Calculated properties

forsterite (dimagnesium silicate) (Pnma) | r2SCAN0 | volume per atom 10.1 Å3/atom; vs lab value: volume = 10.37 Å³/atom (298 K, diffraction)
Cd1 O2 Sr1 (Pnma) | r²SCAN | volume per atom 15.1 Å3/atom
As4 S3 Y8 (C2/m) | PBEsol | volume per atom 23.4 Å3/atom
ZnAlON (P3m1) | HSE06 | volume per atom 11.0 Å3/atom
Ba3ZnB5O10(PO4) (Pmn21) | r2SCAN+rVV10 | volume per atom 12.4 Å3/atom
Hf3CuGa3 (C2/m) | r²SCAN | volume per atom 17.4 Å3/atom
Na3AgO2 (Ibam) | r²SCAN | volume per atom 14.4 Å3/atom; vs lab value: volume = 14.74 Å³/atom (diffraction)
Y3Sb2Se (Immm) | r2SCAN+rVV10 | volume per atom 27.6 Å3/atom
Cu2 Li1 O2 (Pnma) | r²SCAN | volume per atom 10.0 Å3/atom
As1 In1 Te1 Zn1 (Cc) | HSE06+D3 | volume per atom 27.4 Å3/atom
Cr2 Mn1 O8 (P$\bar{3}$) | r2SCAN+rVV10 | volume per atom 12.9 Å3/atom
Ag8 Al8 Cd15 S32 Sn1 (I$\bar{4}$) | r2SCANh | volume per atom 23.4 Å3/atom
Ga1 Sm1 Te2 (P2$_1$/m) | HSE06+D3 | volume per atom 26.0 Å3/atom
ZnPtF6 (R-3) | r²SCAN | volume per atom 12.3 Å3/atom; vs lab value: volume = 12.37 Å³/atom (diffraction)
TbO(NO3) (Aem2) | r2SCAN+rVV10 | volume per atom 12.0 Å3/atom
Mo1 N2 Zn1 (P6$_3$mc) | r²SCAN | volume per atom 10.5 Å3/atom